Cs₂Mn₃Cl₁₂ (P4̄m2, #115) was studied in DFT (PBE), where its magnetic moment per atom equals 0.69 Bohr magnetons per atom. Within a test of r2SCAN's magnetic order (no splitting calculated), Sr₂CoReO₆ (P2₁/c, #14) is found to have a mean altermagnetic spin-splitting energy calculated with the HSE06 hybrid functional of 0.000 eV. Ni₂Co₃O₈ (R3̄m, #166) was studied in DFT (r2SCAN), where its max. atomic moment equals 1.41 μ_B, its magnetization equals 0.09 T, its absolute spin polarisation at the Fermi level equals 100 % and its magnetic energy difference ΔE = E_other − EFM (lowest-energy other order) equals 36 meV per magnetic atom. Within r2SCANh, YMgInCl₆ (P312, #149) is found to have a ΔHf of -2.06 eV/atom. Within r2SCAN+U, TiSiO₄ (P3₁21, #152) is found to have a magnetic moment per atom of 0.00 Bohr magnetons per atom. Within DFT (r2SCAN), LiBF₄ (I4₁/amd, #141) is found to have a density ρ of 2.72 g/cm³, an energy relative to competing phases of 31 meV atom⁻¹ and an E_coh per atom of 5.02 eV/atom. In the lab, LiBF4 (orthorhombic) shows a density of 1.967 g/cm³. Rb2NaVO4 (Cmc21) was studied in DFT (r2SCAN), where its calculated bandgap energy equals 4.38 eV. Within hybrid DFT (HSE06), K₂LiSb (Cmcm, #63) is found to have a magnetic moment per atom of 0.00 Bohr magnetons per atom. Within hybrid DFT (HSE06), KTaF₆ (P4₂/mcm, #132) is found to have a calculated bandgap energy of 8.63 eV. MgCl2 (P-31m) was studied in r2SCANh, where its atomic volume equals 21.2 Å³/atom. When MgCl2 (P-3m1) is measured, the volume is 22.68 Å³/atom (diffraction). Mn₃CoH₅ (C2/c, #15) was studied in DFT (r2SCAN), where its atomic volume equals 7.7 Å³/atom. Na2PbI4 (I4/mmm) was studied in DFT (r2SCAN), where its calculated direct gap Eg^dir equals 2.25 eV. Within hybrid DFT (HSE06), M′-type SmTaO₄ (remark: 4f levels left out) is found to have a calculated bandgap energy of 5.78 eV. Experiment gives SmTaO4 (monoclinic) an optical gap of 3.68 eV (diffuse reflectance). Within DFT (PBE), Ca3Ir4Si4 (I-43m) is found to have a density ρ of 7.98 g/cm³, an energy relative to competing phases of -13 meV atom⁻¹, an E_coh per atom of 5.71 eV/atom and a N(EF) of 0.49 per eV per atom. Rb₃BiO₄ (P2/c, #13) was studied in DFT (r2SCAN), where its density ρ equals 5.64 g/cm³, its energy relative to competing phases equals 44 meV atom⁻¹ and its E_coh per atom equals 3.34 eV/atom. Within DFT (r2SCAN), Cu₂ZrIn (Fm3̄m, #225) is found to have a density ρ of 8.49 g/cm³, an E_coh per atom of 4.25 eV/atom and a N(EF) of 0.32 per eV per atom.